{"compound": "hafnium cobalt nickel silicide (HfCoNiSi₂)", "space_group": "No. 119", "system": "-3% uniaxial strain along [001]", "method": "PBE", "volume per atom [Å³/atom]": 13.4}
{"compound": "In₂GeSiO₇", "space_group": "No. 8", "system": "+1.6% biaxial strain in the (100) plane", "method": "SevenNet-0 (machine-learned potential)", "volume per atom [Å³/atom]": 13.1}
{"compound": "cadmium zinc sulfide (CdZn₃S₄)", "space_group": "No. 156", "method": "PBE", "orientationally averaged effective hole mass (harmonic average) [m0]": 0.494}
{"compound": "gallium scandium nitride (GaScN₂)", "space_group": "No. 156", "system": "on the lattice of GaAlN2", "method": "r2SCAN", "softest optical mode frequency at q = 0 (negative if unstable) [cm-1]": 113.2}
{"compound": "MnFe2PdNi8", "space_group": "P4mm", "system": "+0.75% uniaxial strain along [001]", "method": "PBE", "volume per atom [Å³/atom]": 11.7}
{"compound": "MgPbPAs", "space_group": "R3m", "method": "revTPSS", "remark": "doubtful: it includes the strain energy of another functional's geometry", "ΔHf [eV per atom]": -0.04}
{"compound": "β-AlNi", "system": "-1% biaxial strain in the (110) plane", "method": "PBEsol", "volume per atom [Å³/atom]": 11.6, "experimental value": "unstrained AlNi (Pm-3m): volume = 11.96 Å³/atom (diffraction)"}
{"compound": "TiSiO₄", "space_group": "No. 65", "method": "WC", "volume per atom [Å³/atom]": 9.2}
{"compound": "hafnium zirconium selenide (HfZrSe₄)", "system": "isolated sheet, +3% uniaxial strain along a shortest lattice vector", "method": "CHGNet 0.3.0+D3(BJ) (machine-learned potential)", "strain energy [meV atom⁻¹]": 2.521, "σ2D (uniaxial, tensile positive) [N/m]": 0.693}
{"compound": "indium gallium aluminum nitride (In₂GaAlN₄)", "space_group": "No. 7", "method": "GFN1-xTB (tight binding)", "volume per atom [Å³/atom]": 14.7}
{"compound": "Li-In-Cd compound Li₂InCd", "space_group": "No. 225", "system": "at 2 GPa", "method": "LDA", "ν_VRH": 0.248, "aggregate compressional wave velocity VP [km/s]": 4.062, "transverse wave speed cT in a polycrystalline solid [km/s]": 2.350, "Debye temperature from elastic wave velocities [K]": 306.8}
{"compound": "bismuth iridium manganese oxide (Bi₂IrMnO₆)", "space_group": "No. 99", "method": "PBE", "electronic density of states near the Fermi level (within about 0.2 eV) [states/eV per atom]": 0.365, "spin polarization near the Fermi level [%]": 23.81, "largest local magnetic moment (spin contribution) [μ_B]": 3.822}